Computed values

When a (100)-oriented surface of PbSnSTe in Pmmn (film thickness 6.5 Å) is calculated with PBEsol, the surface formation energy is 0.53 J/m².
We ran PBEsol on a neutral K vacancy defect in potassium palladium chloride K2PdCl4 in P4/mmm (28-atom supercell at +0.75% (001) epitaxial strain) and found that its average nearest-neighbor outward relaxation at the defect site is 0.072 Å and its maximum host-atom displacement Δr_max is 0.174 Å.
When WSBr in F-43m is calculated with PET-OMat-S (machine-learned potential), the shear modulus (VRH average) is 27.92 GPa, the isotropic Young's modulus in the Voigt–Reuss–Hill (VRH) scheme is 70.26 GPa, the stiffness matrix element C11 is 75.07 GPa, the stiffness matrix element C12 is 35.07 GPa, the stiffness matrix element C44 is 34.91 GPa and the polycrystalline Poisson's ratio ν (Hill average) is 0.258.
We ran PBE on a (100)-oriented surface of tetragonal HfO2 (film thickness 5.3 Å) and found that its electron affinity is 2.00 eV. In the lab, HfO2 (phase not stated) shows an electron affinity of 2.7 eV.
When Pd3P2S8 in P-3m1 is calculated with PBE+D2, the calculated largest energy gap near the Fermi level is 1.392 eV and the calculated energy of the lowest unoccupied state relative to the highest occupied state is 1.392 eV. As measured, it has a band gap of 2.12 eV.
When a (100)-oriented surface of calcium manganese silicide CaMnSi in P4/nmm (film thickness 3.9 Å) is calculated with PBE, the average nearest-neighbour interatomic distance is 2.556 Å, the slab thickness between the outermost nuclei is 2.361 Å and the shortest interatomic contact is 2.387 Å.
When a neutral Na vacancy defect in potassium sodium chloride K2NaCl3 in P-3m1 (in-plane biaxial strain of -1.2%, (0001) orientation (pseudocubic {111}), 24-atom simulation cell) is calculated with PBE, the total spin magnetic moment of the cell is 0.999 μ_B and the max. atomic spin moment m_s is 0.110 μ_B.
We ran LDA on ordered Si0.75Ge0.25O2 in P3m1 and found that its formation energy per atom is -2.74 eV atom⁻¹.
We ran PBE on the nickel ruthenium silicide Ni3RuSi8 in Pm-3m and found that its cell parameter a is 5.492 Å, its crystallographic density D_x is 5.030 g cm⁻³, its average nearest-neighbour interatomic distance is 2.369 Å and its mean interatomic distance between nickel and its 8 nearest neighbouring atoms is 2.364 Å.
We ran r2SCAN+D3(BJ) on ReWMo2P4I4 in Pm and found that its calculated bandgap energy is 0.00 eV.
We ran PET-OMat-S (machine-learned potential) on the (100) surface of Nb4V2C3N3 in C2/m (9.1 Å film) and found that its surface formation energy is 2.10 J/m².
When half-Heusler ZrCoBi is calculated with PBE (remark: doubtful), the total (electronic + ionic) dielectric constant is 30.6.
We ran PET-OMAD-S (machine-learned potential) on a neutral Sn-on-In antisite in intermetallic Nb6InSn in Pm-3 (relative to the pure elements, supercell of 32 atoms) and found that its energy of formation is -0.86 eV.
We ran r2SCAN+rVV10 on the molybdenum tungsten rhenium sulfide MoWReS6 in Cm (remark: doubtful) and found that its N(E) within ~0.4 eV of E_F is 0.407 states/eV per atom.
When Ta2Nb2As4Sb3P in Cm is calculated with PBEsol, the mean interatomic distance between phosphorus and its 6 nearest neighbouring atoms is 2.701 Å and the mean interatomic distance between antimony and its 6 nearest neighbouring atoms is 2.848 Å.
We ran optB88-vdW on Cl incorporated on the S sublattice in Hf2SSe2Te in P3m1 (25% Cl-doped) (remark: doubtful) and found that its N(E) within ~0.4 eV of E_F is 0.258 states/eV per atom.
We ran BLYP on Ca2Mg2OF6 in Pmmn (remark: doubtful: it includes the strain energy of another functional's geometry) and found that its formation energy per atom is -3.62 eV atom⁻¹.
We ran PBEsol on a (100)-oriented surface of BaLiTeF in P4/nmm (film thickness 4.5 Å) and found that its calculated bandgap energy is 2.21 eV.
When the (001) surface of AgAl in I41/amd (6.3 Å film) is calculated with PBE, the average nearest-neighbour interatomic distance is 2.857 Å, the slab thickness between the outermost nuclei is 4.122 Å and the shortest interatomic contact is 2.857 Å.
When a (110)-oriented surface of B3 ZnO (film thickness 4.8 Å) is calculated with PBEsol, the surface formation energy is 1.08 J/m².
We ran SevenNet-0 (machine-learned potential) on Mg2Zn2SiGeO8 in Imm2 and found that its polycrystalline shear wave velocity is 4.121 km s⁻¹ and its elastic-constant Debye temperature T_D is 631.3 K.
We ran r2SCAN on a neutral Zr vacancy defect in Hf2ZrCN2 in P-3m1 (24-atom simulation cell) and found that its average nearest-neighbor outward relaxation at the defect site is 0.097 Å and its maximum host-atom displacement Δr_max is 0.098 Å.
When Se substituting for S (3-fold site) in Sb2S3 in R-3m (1 in 21) is calculated with PBE+D3(BJ), the cell parameter a is 3.886 Å, the unit-cell parameter c is 27.26 Å, the mean dopant-site bond length (CN = 3) is 2.786 Å and the ΔV_atom/V_atom is 0.587 %.
We ran LDA on a neutral Sc-on-In antisite in yttrium scandium indium nitride YScInN3 in Imm2 (relative to the pure elements, supercell of 30 atoms) (remark: doubtful: it includes the strain energy of another functional's geometry) and found that its energy of formation is -4.43 eV.